Simulation summary

Q: What does DFT-PBEsol give for SrCaW2O8 in I-4?
A: The ε_∞ (isotropic average) is 3.769, the long-wavelength refractive index n_∞ averaged over polarisation directions is 1.941 and the extraordinary minus ordinary refractive index is 0.018.

Task: estimate the HLE16 result for orthorhombic CdP2.
Answer: ε_∞ (isotropic average) 7.154 and long-wavelength refractive index n_∞ averaged over polarisation directions 2.675
Experiment gives CdP2 (P43212) a refractive index of 3.422 (single crystal, at 632.8 nm, in the basal plane, 293 K). Experiment gives CdP2 (tetragonal) an electronic permittivity of 7.7 (single crystal, along c, 300 K, infrared reflectivity oscillator fit).

Task: estimate the HSE03 result for cubic ScCo2Pb in Fm-3m, No. 225 (remark: doubtful; without LO-TO splitting).
Answer: ω_max(Γ) 237 cm-1

Task: estimate the optB88-vdW result for rhombohedral Lu2SbTe in R3m, No. 160 (fixed Y2SbTe cell).
Answer: density of states within about 0.2 eV of the Fermi energy 0.615 states/eV per atom and mean Fermi speed 3.402 10⁵ m/s

Task: estimate the DFT-r2SCAN result for monoclinic GeSe2O6 in P21/c, No. 14 (under biaxial strain of +1% in the (100) plane).
Answer: energy relative to the unstrained structure 0.690 meV per atom and mean in-plane stress σ_∥ (positive = tensile) 0.771 GPa

Q: What does SCAN+rVV10 give for C40 VSi2 in P6422, No. 181?
A: The calculated bandgap energy is 0.00 eV.
Experiment gives VSi2 (P6422) a band gap of 0 eV (a metal, no gap).

Task: estimate the DFT-PBEsol result for MnCd3Se4 in P-42m.
Answer: ΔH_f -0.49 eV/atom

Task: estimate the HSE12 result for tetragonal CdSe in P42/mnm, No. 136.
Answer: wavenumber of the lowest-lying optical phonon at the Brillouin zone centre (negative if imaginary) 17.49 cm-1

Task: estimate the DFT-r2SCAN result for rhombohedral MgHgO2 in R-3m, No. 166 (P = 12 GPa).
Answer: calculated bandgap energy 2.01 eV

Q: What does DFT-r2SCAN give for trigonal CaCd2O3 in P-3m1, No. 164?
A: The density is 6.480 g/cm3, the avg. NN distance r_NN is 2.369 Å, the a-axis length is 3.378 Å, the cell parameter along the c axis is 8.115 Å and the ⟨d_NN⟩ (Ca site, 6-fold coordination) is 2.366 Å.

Task: estimate the DFT-PBEsol result for monoclinic PdTe2Se3 in Pm, No. 6.
Answer: bulk modulus B_0 47 GPa

Q: What does PET-OMAD-S (machine-learned potential) give for Ag2ZnSiS2Se2 in Fmm2?
A: The bulk modulus B_0 is 65 GPa.

Task: estimate the r2SCAN+SOC result for tetragonal Fr2PIBr4 in I4mm, No. 107.
Answer: ΔH_f -1.25 eV/atom

Q: What does DFT-r2SCAN give for TaNiSi in F-43m (at 20 GPa) (remark: doubtful: two programs disagree under PBEsol)?
A: The electron-phonon resistivity at 300 K is 79.2 μΩ·cm.

Q: What does PET-MAD-S 1.6 (machine-learned potential) give for trigonal In3Ga3As4P2 in P3m1, No. 156?
A: The ΔH_f is -0.39 eV/atom.

Q: What does DFT-r2SCAN give for orthorhombic CaLaPdCu in Amm2, No. 38?
A: The density of states within about 0.2 eV of the Fermi energy is 0.657 states/eV per atom, the mean Fermi speed is 4.002 10⁵ m/s, the intraband plasma frequency ω_p (isotropic average) is 3.801 eV and the ⟨ρλ⟩ (orientational average) is 16.13 10⁻¹⁶ Ω m².